Simulation summary

Formula & Symmetry & System & Functional & Remark & Result & experimental value \\
\hline
trigonal Se & P3121 & - & PET-OMat-S (machine-learned potential) & - & bulk modulus 8 GPa & bulk modulus 7.9 GPa (298 K, isothermal, crystalline) \\
Al8As7Sb & Pm & +2.4% strain along [010], no Poisson relaxation & r2SCAN & - & hole mass (harmonic mean over directions) 0.325 m_e; energy relative to the unstrained cell 5.455 meV/atom; uniaxial stress, positive in tension 3.043 GPa & - \\
Sn5Ge11 & P3m1 & at 3 gigapascals & r2SCAN & - & change in volume -4.505 % & - \\
HfMoSe3Te & P3m1 & - & r2SCAN+rVV10 & - & volume 23.9 Å³ per atom & - \\
KScO2 & I4_1/amd & - & PBEsol & - & lowest optical phonon at the zone centre (negative if imaginary) -313.4 cm⁻¹; mean electronic relative permittivity 4.338; long-wavelength refractive index (mean over directions) 2.083; birefringence (extraordinary less ordinary index) 0.066 & - \\
HfSSe & - & 2D sheet & PBE & - & formation energy -1.46 eV per atom & - \\
delta′-niobium(III) nitride & - & [1-100] axis strained uniaxially by +1.6% & MACE-MPA-0 (machine-learned potential) & - & volume 11.0 Å³ per atom & unstrained NbN (P63/mmc): volume 10.55 Å³/atom (diffraction) \\
Mg2ZnO3 & I4/mmm & - & HSE06 & - & calculated smallest direct gap 5.141 eV & - \\
tetradymite-type Sb2SeTe2 & - & +2.25% (0001) biaxial strain & rev-vdW-DF2 & - & lowest optical phonon at the zone centre (negative if imaginary) 46.16 cm⁻¹ & - \\
14H-carborundum & P3m1 & under biaxial strain of +1.6% in the (0001) plane, other dimensions fixed & PBEsol & - & mean electron effective mass 0.44 electron masses & unstrained SiC (α, P63mc): electron mass 0.6 m_e (averaged effective mass) \\
BaHgSe2 & R-3m & - & r2SCAN & - & formation energy -1.26 eV per atom & - \\
Ag2Na2Cl3Br & Pmm2 & +0.8% biaxial strain in the (001) plane & PBEsol+D3(BJ) & - & calculated smallest direct gap 2.100 eV & - \\
Mn3Fe3Sn2N2 & P-4m2 & - & PBE & - & density of states within about 0.2 eV of the Fermi level 0.843 states/eV per atom; spin polarisation near the Fermi level -0.58 %; largest spin moment on one atom 2.187 μB & - \\
corundum divanadium trioxide & - & [0001] axis strained uniaxially by -2.4% & MACE-MPA-0 (machine-learned potential) & doubtful: it relaxed to a cell whose proportions differ from the given one's by over 8% & energy relative to the unstrained cell 2.736 meV/atom; uniaxial stress, positive in tension -3.272 GPa & - \\
PtGeO2 & P4mm & - & rev-vdW-DF2 & - & formation energy -0.55 eV per atom & - \\
InGaAl2P4 & P3m1 & P3m1 order with 40% unlike pairs & GFN1-xTB (tight binding) & - & volume 22.7 Å³ per atom & - \\
LuTaO4 & P-4m2 & at 12 GPa & PET-OMat-S (machine-learned potential) & - & volume 10.6 Å³ per atom & LuTaO4 (P2/c) at ambient pressure: volume 11.92 Å³/atom (diffraction) \\
ZrHfP2Cl2 & - & 2D sheet & PBEsol & doubtful & ionization potential 6.56 eV & - \\
K6TiMnO7 & Pc & - & PBE+U & - & largest spin moment on one atom 2.930 μB & - \\
hcp nickel & P6_3/mmc & -0.8% (11-20) biaxial strain & PBEsol & - & volume 10.3 Å³ per atom & unstrained Ni (Fm-3m): volume 10.94 Å³/atom (diffraction) \\
CuO & Fm-3m & - & PBEsol & - & volume 9.1 Å³ per atom & CuO (C2/c): volume 9.85 Å³/atom (diffraction) \\
TaTi2CN2 & P3m1 & - & MACE-MPA-0 (machine-learned potential) & - & bulk modulus 277 GPa & - \\
Sr2SnPbO6 & P4/mmm & - & SevenNet-0 (machine-learned potential) & without LO-TO splitting & highest zone-center phonon frequency 684 cm⁻¹ & - \\
SnPtS2Se2 & - & sheet, +2.4% biaxial strain in its plane & rVV10 & doubtful: it includes the strain energy of another functional's geometry & energy relative to the unstrained cell 4.195 meV/atom & - \\
InNbO2 & R-3m & - & PBEsol & - & density 7.045 g/cm³; mean distance to the nearest neighbour 2.328 Å; lattice constant a 2.982 Å; lattice constant c 22.01 Å; mean distance from the In site to its 6 nearest neighbours 2.982 Å & - \\
iron(III) titanate & Cmc2_1 & - & PET-OMat-S (machine-learned potential) & - & volume 11.8 Å³ per atom & Fe2TiO5 (C2/c): volume 10.43 Å³/atom (diffraction) \\
BaSnO3 & Pm-3m & on the lattice of BaPbO3 & MACE-MPA-0 (machine-learned potential) & - & longitudinal speed of sound in a polycrystal 4.817 km/s; transverse speed of sound in a polycrystal 3.091 km/s; elastic Debye temperature 397.2 K & BaSnO3 (cubic, Pm-3m): Debye temperature 497 K (single crystal, calorimetric, undoped, flux-grown, specific heat); unstrained BaSnO3 (cubic, Pm-3m): longitudinal speed of sound 6150 m/s (single crystal, 298 K), transverse speed of sound 3814 m/s (ceramic, ultrasonic pulse-echo) \\
Pb3ZnSe4 & R-3m & at 6 GPa & PBE+D3 & - & volume 24.4 Å³ per atom & - \\
bcc Fe & Im-3m & - & RPBE & - & net magnetic moment 2.25 μB per atom & saturation moment per atom 2.2 μB (bcc) \\
AlCu & P4/mmm & +0.75% biaxial strain in the (001) plane & vdW-DF-cx & - & volume 13.4 Å³ per atom & unstrained AlCu (C2/m): volume 14.03 Å³/atom (diffraction) \\
Y2Al5BN8 & P3m1 & - & PET-OMat-S (machine-learned potential) & - & volume 11.8 Å³ per atom & - \\
LiSb2 & Cmcm & - & PBEsol & without LO-TO splitting & highest zone-center phonon frequency 306 cm⁻¹ & - \\